At the PBE0 level, rock-salt CaTe (Fm-3m, cubic) (+4.5% biaxial strain in the (110) plane) shows a computed VBM–CBM gap of 2.92 eV. As measured, unstrained CaTe (Fm-3m) has an optical gap of 4.1 eV. At the GGA-PBEsol level, Li2PbF6 (P-31m, trigonal) shows a C33 of 98.41 GPa, a C44 of 43.20 GPa, a Poisson's ratio (Voigt–Reuss–Hill average) of 0.259, a polycrystalline longitudinal sound velocity of 4.290 km/s, a transverse elastic wave velocity in the polycrystal of 2.447 km/s and a Debye temperature (elastic) of 359.4 K. According to DFT-LDA, MgCu2SiS4 (I-42m) (+2.25% biaxial strain in the (001) plane) has a computed VBM–CBM gap of 1.63 eV. When unstrained MgCu2SiS4 (Pmn21) is measured, the band gap is 3.2 eV (powder, UV/Vis/NIR diffuse reflectance). According to GGA-PBEsol, Zn2WO4 (C2/c, monoclinic) has a formation energy per atom of -1.62 eV atom⁻¹. According to r²SCAN, WIr2Rh (Cmcm, orthorhombic) has an average bond length from Rh to its 12 closest atoms of 2.724 Å. According to DFT-LDA, Cd5SSe4 (R3m, rhombohedral) has a B_0 of 58 GPa. According to SCAN+rVV10, LaNiGe (I41md, tetragonal) (on the lattice of LaIrGe) has a D(E) averaged from about 0.2 eV below to about 0.2 eV above E_F of 0.802 states/eV per atom. According to r²SCAN, Cs3YNb2O8 (P-3m1) has an average volume per atom of 20.6 Å³ per atom. At the evGW@r2SCAN level, BaSiP2O8 (C2/m, monoclinic) (at 3 GPa) shows a computed VBM–CBM gap of 8.98 eV. At the SCAN+rVV10 level, YInBr6 (C2) shows a formation energy per atom of -1.74 eV atom⁻¹. According to HSEsol, NiAlGe (F-43m, cubic) has a lowest zone-centre optic mode frequency (negative when imaginary) of 218.4 cm-1. According to N12-SX, GaAlAsSb (R3m, rhombohedral) (-3% biaxial strain in the (0001) plane, other dimensions held) has a computed VBM–CBM gap of 0.46 eV. At the r2SCAN+rVV10 level, 2H-MoTe2 (+1% uniaxial strain along [11-20], other dimensions held) shows a computed direct band gap of 1.043 eV. Experimentally, unstrained MoTe2 (P63/mmc) has a smallest direct gap of 1.06 eV (spectroscopic ellipsometry). At the rMS-RPBEl level, Ba2AlNbO6 (Fm-3m, cubic) (+2.4% uniaxial strain along [111]) shows an average volume per atom of 13.1 Å³ per atom. According to HSE, MgHg3ZnTe5 (R3m, rhombohedral) has a computed direct band gap of 0.538 eV. At the vdW-DF2 level, MnP-type PtGe (Pnma, orthorhombic) (-0.75% biaxial strain in the (100) plane) shows an average volume per atom of 19.0 Å³ per atom. Experiment gives unstrained PtGe (Pnma) a volume of 16.14 Å³/atom (diffraction).